Calculated properties

Compound & Symmetry & System & Method & Remark & Mean atomic volume [A^3/atom] & measured \\
\hline
Ga$_{2}$AlN$_{2}$P & P6$_{3}$mc & under uniaxial strain of -3% in the [1-100] direction & r2SCAN+rVV10 & - & 13.7 & - \\
SiS2 & Fd-3m & - & PET-MAD-S 1.6 (machine-learned potential) & - & 37.9 & SiS2 (I-42d): volume 21.34 Å³/atom (diffraction) \\
Hf6SnBi2 & P-62m & P-62m order with 50% unlike pairs & GGA-PBEsol & - & 22.3 & - \\
ScAlN2 & Pca21 & - & LDA & - & 11.3 & - \\
UCo4Sn & F-43m & - & r²SCAN & - & 13.6 & - \\
CaTiF6 & Fm-3m & - & r²SCAN & - & 17.6 & CaTiF6 (R-3m): volume 16.99 Å³/atom (diffraction) \\
La$_{3}$Au$_{3}$Sb$_{4}$ & I-43d & - & PET-OMat-S (machine-learned potential) & - & 26.8 & - \\
Mo2N & I41/amd & +1.6% uniaxial strain along [110] & MACE-MPA-0 (machine-learned potential) & - & 12.3 & unstrained Mo2N (I41/amd): volume 11.76 Å³/atom (diffraction) \\
Cs2CrBr6 & Fm-3m & +3% uniaxial strain along [110] & PET-OMat-S (machine-learned potential) & - & 37.1 & - \\
HfNiSi$_{2}$ & Cmcm & - & r2SCAN+rVV10 & - & 14.1 & - \\
Mg$_{2}$GeO$_{4}$ & Fd-3m & - & GGA-PBEsol & - & 10.1 & volume 10.01 Å³/atom (diffraction) \\
ordered Mg$_{0.5}$Zn$_{0.5}$Se & Pmm2 & - & PET-MAD-S 1.6 (machine-learned potential) & - & 24.5 & - \\
Rb$_{2}$UO$_{4}$ & I4/mmm & - & r²SCAN & - & 19.0 & - \\
ZrN & P6$_{3}$/mmc & - & PET-OMAD-S (machine-learned potential) & - & 11.7 & ZrN (Fm-3m): volume 11.99 Å³/atom (diffraction) \\
Bi2InO4F & C2/m & -1.6% biaxial strain in the (001) plane & GGA-PBEsol & - & 13.6 & - \\
Na$_{2}$OsCl$_{6}$ & R-3 & (0001)-plane biaxial strain: -1% & r2SCAN+rVV10 & doubtful & 23.2 & - \\